Calculated properties

GGA-PBE run on monoclinic TiSi2O6 (#5), under biaxial strain of +1.5% in the (001) plane, other dimensions fixed (remark: doubtful) finished: CBM effective mass = 4.03 m_e
HSE06@PBE run on cubic SbK3 (Fm-3m) finished: computed minimum direct band gap = 1.353 eV; vs measured: band gap 1.4 eV (cubic, p-type photocathode)
r²SCAN run on cubic NiNbSi (#216) finished: heat of formation = -0.4 eV/atom
GGA-PBE run on tetragonal TiZrHfSiO8 (#119), (110) plane strained biaxially by +2% finished: directional harmonic mean hole mass ⟨1/mh*⟩⁻¹ = 4.042 m_e, energy difference ΔE with respect to the unstrained lattice = 7.871 meV per atom, average in-plane stress (tensile positive) = 5.453 GPa
PBE+D3(BJ) run on cubic AgMg2Li (#225) finished: atomic volume = 17 Å3/atom
LDA run on tetragonal LuLi2Cl5 (#87), uniaxially strained by -0.75% along [110] (remark: doubtful) finished: directional harmonic mean hole mass ⟨1/mh*⟩⁻¹ = 1.084 m_e
GGA-PBEsol run on monoclinic Al6GaSbAs6 (#8) finished: heat of formation = -0.4 eV/atom
GGA-PBE run on orthorhombic Al5Ni3CoRu (#38) finished: atomic volume = 12 Å3/atom
GGA-PBE run on molybdic oxide (MoO3), atomically thin sheet, isotropic in-plane strain of +0.75% finished: CBM effective mass = 0.73 m_e
GGA-PBE run on tetragonal NiLi2H4 (#139) finished: directional harmonic mean hole mass ⟨1/mh*⟩⁻¹ = 2.153 m_e, Voigt–Reuss–Hill shear modulus = 14.41 GPa, modulus of elasticity (Hill average) = 37.39 GPa, elastic tensor component C11 = 90.73 GPa, elastic tensor component C12 = 4.59 GPa
GGA-PBEsol run on orthorhombic VTi2ZrSi4 (#25) finished: atomic volume = 15 Å3/atom
r²SCAN run on tetragonal GaInHgTe4 (#82), (001) plane strained biaxially by +0.75% finished: computed minimum direct band gap = 1.035 eV
r2SCAN+D3(BJ) run on cubic TiBa2SiO6 (#225) finished: atomic volume = 12 Å3/atom
PET-OMat-S (machine-learned potential) run on orthorhombic Sn8PdPt (#21), uniaxially strained by +1% along [100] finished: atomic volume = 25 Å3/atom
LDA run on 4H-tin(IV) sulfide, (0001) plane strained biaxially by +1.6% finished: computed minimum direct band gap = 1.160 eV; vs measured: unstrained SnS2 (CdI2 type (C6), P-3m1): smallest direct gap 2.88 eV (direct transition, optical absorption)
r²SCAN run on HfZrTaNb2N5 (Imm2) finished: first-shell N bond distance (max.) = 2.319 Å
r²SCAN run on trigonal NbTaC (#164) finished: atomic volume = 14 Å3/atom
MACE-MPA-0 (machine-learned potential) run on InAlO3 (Cm) finished: bulk modulus B = 89 GPa
vdW-DF-cx run on α-iron sesquioxide (#167), without spin polarization finished: atomic volume = 8 Å3/atom; vs measured: Fe2O3 (R-3c): volume 10.06 Å³/atom (diffraction)
GFN1-xTB (tight binding) run on triclinic Ga4P2AsSb (#1), fixed In4P2AsSb cell finished: wavenumber of the lowest-lying optical phonon at the Brillouin zone centre (negative if imaginary) = 51.79 cm⁻¹
GGA-PBE run on LaNiZn (P-62m) finished: heat of formation = -0.4 eV/atom
HSE03 run on trigonal AlGa5N6 (#157) finished: computed energy band gap = 3.1 eV
GGA-PBEsol run on cubic rubidium hexabromoantimonate(IV) (Rb2SbBr6) (#225), under biaxial strain of -3% in the (001) plane, other dimensions fixed finished: electronic DOS in a window of about ±0.2 eV centered on the Fermi energy = 0.282 states/eV per atom, energy difference ΔE with respect to the unstrained lattice = 7.291 meV per atom, average in-plane stress (tensile positive) = -1.258 GPa
PET-OMAD-S+D3(BJ) (machine-learned potential) run on α-beryllia, uniaxially strained by -0.8% along [0001] finished: atomic volume = 7 Å3/atom; vs measured: unstrained BeO (P63mc): volume 6.90 Å³/atom (diffraction)